Simulation summary

* hexagonal PrPtAl in P-62m, #189: DFT-r2SCAN crystal density 9.41 g/cm³, signed distance to the hull of all other phases (positive above) 26 meV atom⁻¹, density of states at the Fermi energy 0.62 per eV per atom
* tetragonal TaW<sub>7</sub> in P4/mmm, #123: optB86b-vdW net spin moment 0.0 μB per atom
* HgZnSe2 in P-4m2: r2SCAN+rVV10 net spin moment 0.0 μB per atom
* 1T-niobium ditelluride: r2SCAN+rVV10, from the optical spectrum intraband plasma frequency 3.39 eV
* orthorhombic NiIrSi in Pnma, #62: DFT-r2SCAN formation energy from the elements -0.5 eV per atom
* BaIn2O4 in Pnma: DFT-HSE06 calculated E<sub>g</sub> 3.4 eV; vs experimental value: BaIn2O4 (monoclinic, P21/c): band gap 2.8 eV (powder, diffuse reflectance)
* rhombohedral Ba<sub>2</sub>BiIrO<sub>6</sub> in R-3, #148: DFT-r2SCAN attenuation length at a wavelength of 30.4 nm from time-dependent DFT 18.4 nm, attenuation length at a wavelength of 58.4 nm from time-dependent DFT 5.1 nm, R(30.4 nm) from TDDFT 1.12 %, R(58.4 nm) from TDDFT 15.9 %
* orthorhombic CsLuZnTe<sub>3</sub> in Cmcm, #63: perturbation theory (r2SCAN) ε<sub>∞</sub> (AMSET input) 6.1
* orthorhombic ScCrO<sub>4</sub> in Cmmm, #65: r2SCAN+U crystal density 4.19 g/cm³, signed distance to the hull of all other phases (positive above) 185 meV atom⁻¹, density of states at the Fermi energy 0.08 per eV per atom
* orthorhombic SiTe (silicon monotelluride) in Cmc2<sub>1</sub>, #36: G₀W₀@r2SCAN, with spin-orbit coupling where it matters, averaged at 300 K, over all directions G0W0 avg. electron mass m* 0.275 m_e
* tetragonal RuAl<sub>3</sub> in P4<sub>2</sub>/mnm, #136, (212) face: DFT-r2SCAN (remark: may be polar) γ<sub>surf</sub> 1.8 J/m2
* orthorhombic Si<sub>2</sub>Se in Ama2, #40, temperature: 300, grain: 20: DFT-r2SCAN r2SCAN Boltzmann-transport lattice thermal conductivity κ<sub>l</sub> along the best-conducting direction at room temperature 15.75 W m-1 K-1, isotopically pure average lattice thermal conductivity at room temperature (r2SCAN, BTE) 15.26 W m-1 K-1, four-phonon contribution to the total scattering rate of heat-carrying phonons at room temperature (BTE, r2SCAN) 8.7 %, r2SCAN BTE mean free path Λ<sub>50</sub> at 50% thermal conductivity accumulation at room temperature 50.3 nm, κ<sub>L</sub> along a at room temperature (BTE, r2SCAN) 13.20 W m-1 K-1, lattice contribution to the thermal conductivity along b at room temperature (Boltzmann transport, r2SCAN meta-GGA) 15.75 W m-1 K-1